| crystal | symmetry | system | expt. | functional | remark | result |
|---|---|---|---|---|---|---|
| Y2La4O9 | #12 | biaxially strained by +1% in the (001) plane | - | DFT (PBE) | - | lattice parameter a 14.04 Å; unit cell dimension b 3.901 Å; cell parameter along the c axis 8.928 Å; ρ 6.141 g/cm3; nearest-neighbor distance averaged over all atoms 2.323 Å; shortest La nearest-neighbour distance 2.352 Å |
| Ta2ScLuO8 | #3 | biaxially strained by -2.25% in the (001) plane | - | DFT (PBEsol) | - | lattice parameter a 4.779 Å; unit cell dimension b 5.550 Å; cell parameter along the c axis 5.236 Å; ρ 8.500 g/cm3; nearest-neighbor distance averaged over all atoms 1.954 Å; shortest Sc nearest-neighbour distance 2.087 Å |
| Ge5SSe2Te2 | P1 | Cm order with 40% unlike pairs | - | DFT (PBEsol) | - | lattice parameter a 3.989 Å; unit cell dimension b 4.098 Å; cell parameter along the c axis 14.51 Å; ρ 5.749 g/cm3; nearest-neighbor distance averaged over all atoms 2.639 Å |
| In2Al4PAs5 | P3m1 | - | - | DFT (PBEsol) | - | lattice parameter a 3.777 Å; cell parameter along the c axis 18.74 Å; ρ 5.332 g/cm3; nearest-neighbor distance averaged over all atoms 2.657 Å; shortest Al nearest-neighbour distance 2.580 Å; longest Al–neighbour distance in the first coordination sphere 3.242 Å |
| bismuth ferrite | #161 | biaxially strained by +1% in the (0001) plane | unstrained BiFeO3 (R3c): density = 8.4 g/cm³; unstrained BiFeO3 (rhombohedrally distorted perovskite R3c): a = 5.58, c = 13.9 Å | DFT (PBEsol) | not the ground state | lattice parameter a 5.514 Å; cell parameter along the c axis 13.25 Å; ρ 8.934 g/cm3; nearest-neighbor distance averaged over all atoms 2.039 Å; shortest Bi nearest-neighbour distance 2.373 Å; longest Bi–neighbour distance in the first coordination sphere 2.443 Å |
| TaC | F-43m | - | TaC (Fm-3m): density = 14.4 g/cm³ (X-ray) | DFT (PBEsol) | - | lattice parameter a 4.795 Å; ρ 11.63 g/cm3; nearest-neighbor distance averaged over all atoms 2.076 Å |
| MoW4NbC6 | #187 | - | - | DFT (PBEsol) | - | lattice parameter a 2.915 Å; cell parameter along the c axis 16.99 Å; ρ 13.23 g/cm3; nearest-neighbor distance averaged over all atoms 2.186 Å |
| Cr3SbF12 | #229 | - | - | PBE+U | - | lattice parameter a 8.045 Å |
| Bi2Sb2STe5 | #6 | - | - | PBE+D3(BJ) | - | lattice parameter a 7.387 Å; unit cell dimension b 4.257 Å; cell parameter along the c axis 10.24 Å; ρ 7.076 g/cm3; nearest-neighbor distance averaged over all atoms 2.952 Å; lattice angle β of the conventional cell 104.0 degrees |
| Lu4Ag2LiCuS8 | Cm | - | - | DFT (PBEsol) | - | lattice parameter a 12.64 Å; unit cell dimension b 7.711 Å; cell parameter along the c axis 9.205 Å; ρ 6.319 g/cm3; nearest-neighbor distance averaged over all atoms 2.424 Å; lattice angle β of the conventional cell 133.3 degrees |
| fcc Ir | Fm-3m | at 5 GPa | Ir (Fm-3m) at ambient pressure: a = 3.839 Å; Ir (fcc, Fm-3m) at ambient pressure: density = 22550 kg/m³ | r2SCAN meta-GGA | - | lattice parameter a 3.837 Å; ρ 22.60 g/cm3; nearest-neighbor distance averaged over all atoms 2.713 Å; shortest Ir nearest-neighbour distance 2.713 Å; longest Ir–neighbour distance in the first coordination sphere 2.713 Å; ΔV/V_0 -1.273 % |
| Pb2ZrTiO6 | P4mm | - | - | DFT (PBE) | - | lattice parameter a 4.002 Å; cell parameter along the c axis 8.911 Å; ρ 7.557 g/cm3; nearest-neighbor distance averaged over all atoms 2.068 Å; shortest Zr nearest-neighbour distance 1.949 Å; longest Zr–neighbour distance in the first coordination sphere 2.078 Å |
| AlInAsSb | #156 | - | - | DFT (PBE) | - | lattice parameter a 4.378 Å; cell parameter along the c axis 7.181 Å; ρ 4.716 g/cm3; nearest-neighbor distance averaged over all atoms 2.588 Å |
| nickel gallate | #74 | - | - | PBE+U | - | lattice parameter a 5.869 Å; unit cell dimension b 5.984 Å; cell parameter along the c axis 8.353 Å |
| Ti3SrBa2O9 | #65 | ε_[001] = -2.25%, uniaxial | - | DFT (PBE) | - | lattice parameter a 5.687 Å; unit cell dimension b 17.05 Å; cell parameter along the c axis 3.904 Å; ρ 5.702 g/cm3; nearest-neighbor distance averaged over all atoms 2.142 Å; shortest Ti nearest-neighbour distance 1.952 Å |
| WZrN2 | #174 | biaxially strained by -3% in the (0001) plane | - | r2SCAN meta-GGA | - | lattice parameter a 5.115 Å; cell parameter along the c axis 5.967 Å; ρ 11.17 g/cm3; nearest-neighbor distance averaged over all atoms 2.072 Å; shortest Zr nearest-neighbour distance 2.091 Å; longest Zr–neighbour distance in the first coordination sphere 2.220 Å |